r²SCAN+rVV10 predicts that MgZnS2 [I-42d] has a G-modulus of 26 GPa and a Young's modulus of elasticity of 70 GPa. DFT (r2SCAN) gives monoclinic Pd<sub>7</sub>La<sub>3</sub>Ge<sub>4</sub> [C2/m] a G-modulus of 40 GPa and a Young's modulus of elasticity of 107 GPa. DFT (r2SCAN) gives rhombohedral HfFe<sub>9</sub>Ge<sub>4</sub>Si<sub>2</sub>Bi [R3m] a G-modulus of 70 GPa and a Young's modulus of elasticity of 179 GPa. DFT (r2SCAN) predicts that hexagonal CdTi<sub>3</sub>B<sub>4</sub> [P-6m2] has a G-modulus of 102.1 GPa and a Young's modulus of elasticity of 255 GPa. r²SCAN+rVV10 gives NaCdBi [P4/nmm] a G-modulus of 12 GPa and a Young's modulus of elasticity of 32 GPa. DFT (r2SCAN) predicts that cubic CoMnLiGe [F-43m] has a G-modulus of 78 GPa and a Young's modulus of elasticity of 189 GPa. DFT (r2SCAN) predicts that MgZnTc2O6 [R3] has a G-modulus of 90 GPa and a Young's modulus of elasticity of 235 GPa. r²SCAN+D4 gives trigonal HgSe [P-3m1] a G-modulus of 10 GPa and a Young's modulus of elasticity of 28 GPa. As measured, HgSe (F-43m) has a shear modulus of 14.8 GPa (isotropic average of measured elastic constants). DFT (r2SCAN) predicts that La5Fe2Ga [I4/mcm] has a G-modulus of 16 GPa and a Young's modulus of elasticity of 42 GPa. r²SCAN+U+rVV10 predicts that tetragonal MoOsScZnBa<sub>4</sub>O<sub>12</sub> [P4/mmm] has a G-modulus of 88 GPa and a Young's modulus of elasticity of 222 GPa. DFT (r2SCAN) gives cubic Fe<sub>4</sub>MoTi<sub>3</sub> [Im-3m] a G-modulus of 69 GPa and a Young's modulus of elasticity of 175 GPa. DFT (r2SCAN) gives tetragonal Co<sub>2</sub>ThY [I4<sub>1</sub>md] a G-modulus of 31 GPa and a Young's modulus of elasticity of 82 GPa.